K2RuONCl5 (Pnma): calculated and measured properties

Volume
- measured: 23.17 Å³/atom (100 K, diffraction)
- calculated, DFT (r2SCAN): 23.98 Å³/atom
- calculated, r²SCAN+rVV10: 22.88 Å³/atom